DFT results

Mg5S2Te3 (space group I-4m2), +5.4% shear strain between [110] and [001] by DFT (PBEsol) -> energy relative to the unstrained structure 4.641 meV atom⁻¹, shearing stress (τ) 0.975 GPa
GeSi3 (space group I-42d), +3% uniaxial strain along [100], other dimensions held by r2SCAN meta-GGA (remark: without LO-TO splitting) -> ω_max(Γ) 483 1/cm; vs measured: Si0.75Ge0.25 (diamond-type random alloy, Fd-3m): highest zone-centre phonon 502 cm⁻¹ (film, 300 K, Raman scattering)
orthorhombic ruthenium diboride, -0.5% biaxial strain in the (010) plane by HSE06 hybrid DFT -> DOS within ~0.2 eV of EF 0.121 states/eV per atom
MoCd4 (space group Im-3m), on the lattice of MoIn4 by DFT-LDA -> total magnetic moment per atom 0.35 μB per atom
Sr2LaNbO6 (space group C2/m) by r2SCAN+D3(BJ) -> E_f -3.32 eV per atom
CdAl4P4Te (space group R3m) by BEEF-vdW -> orientationally averaged effective hole mass (harmonic average) 0.393 m_0
Ag3Pt (space group Pm-3m, No. 221) by PBEsol+SOC -> E_f 0.03 eV per atom
NbTiC2 (space group R3m, No. 160) by vdW-DF3-opt2 (remark: without LO-TO splitting) -> ω_max(Γ) 704 1/cm